Computed values

With r²SCAN, we obtain for Ir$_{2}$PdSn$_{4}$ (R$\bar{3}$m) a mean Bader charge on iridium atoms of -1.21 e, a mean Bader charge on palladium atoms of -0.53 e and a mean Bader charge on tin atoms of 0.74 e.

With r2SCAN+rVV10, we obtain for C$_{7}$H$_{8}$CuN$_{4}$S$_{2}$ (P$\bar{1}$) a mean Bader charge on copper atoms of 0.87 e, a mean Bader charge on carbon atoms of 0.38 e, a mean Bader charge on nitrogen atoms of -1.06 e, a mean Bader charge on hydrogen atoms of 0.18 e and a mean Bader charge on sulfur atoms of -0.35 e.

With r2SCAN+rVV10, we obtain for C$_{10}$H$_{22}$Cl$_{4}$N$_{2}$Pd (P2$_{1}$/c) a 2p orbital population per N atom (occupied states) of 3.6, a centre of gravity of the occupied N 2p states with respect to the top of the valence band of -7.78 eV, a 1s orbital population per H atom (occupied states) of 0.7, a centre of gravity of the occupied H 1s states with respect to the top of the valence band of -5.67 eV, a 4d orbital population per Pd atom (occupied states) of 8.8 and a centre of gravity of the occupied Pd 4d states with respect to the top of the valence band of -1.30 eV.

With r2SCAN+rVV10, we obtain for RbAgRuCl6 (C2) a nearest-neighbour bond length d(Ru–Cl) of 2.31 Å, a nearest-neighbour bond length d(Ag–Cl) of 2.59 Å and a nearest-neighbour bond length d(Rb–Cl) of 3.24 Å.

With r²SCAN, we obtain for CsTeF5 (Pnma) a shear modulus μ of 6.0 GPa, an E-modulus of 15.7 GPa, a Poisson's ratio ν of 0.30, a calculated density of 4.21 g cm⁻³, a B of 12.3 GPa and a universal anisotropic index of 1.7. Experimentally, it has a density of 4.12 g/cm³ (orthorhombic, single crystal, measured density).

Calculations on CuMo6Se6 (C2/m) with r2SCAN+rVV10 yield an enthalpy of formation of -0.4 eV atom⁻¹.

Calculations on BaPdSb (I4$_{1}$md) with r2SCAN+rVV10 yield a V$_{zz}$(Ba) of -3.25 ×10²¹ V/m², an asymmetry parameter of the electric field gradient at Ba of 0.18, an absolute value of the nuclear quadrupole coupling constant of barium of 18.5 MHz, a highest NQR transition frequency for Ba of 9.31 MHz, a V$_{zz}$(Pd) of 9.86 ×10²¹ V/m² and an asymmetry parameter of the electric field gradient at Pd of 0.08.

With HSE, we obtain for CuInS$_{2}$ (P3m1) a calculated energy band gap of 0.0 eV. As measured, CuInS2 (chalcopyrite, I-42d) has a band gap of 1.55 eV (single crystal, 4.2 K, photoluminescence).

With r²SCAN, we obtain for RbCd$_{2}$F$_{6}$ (P$\bar{3}$1m) a net magnetization of 0.1 μ_B/atom.

Calculations on Pb5Zr4TiO15 (Cm) with r²SCAN yield an elastic stiffness C44 of 66.2 GPa, an elastic stiffness C55 of 67.2 GPa, an elastic stiffness C66 of 35.7 GPa, an elastic stiffness C15 of 4.6 GPa, an elastic stiffness C25 of 10.0 GPa and an elastic stiffness C35 of 19.2 GPa.

Calculations on NaCl-type MgTe with r2SCAN+rVV10 yield a shear modulus μ of 35.3 GPa, an E-modulus of 86.3 GPa, a Poisson's ratio ν of 0.22, a calculated density of 4.85 g cm⁻³, a B of 51.8 GPa and a universal anisotropic index of 0.00. Experiment gives MgTe (wurtzite, P63mc) a density of 3.85 g/cm³.

With r²SCAN, we obtain for V$_{2}$WSi$_{2}$ (P4/mbm) an abs. cross section per particle volume (small sphere in water, 400–700 nm) of 14 μm²/μm³ and an abs. cross section per particle volume (small sphere in water, 700–1350 nm) of 5.4 μm²/μm³.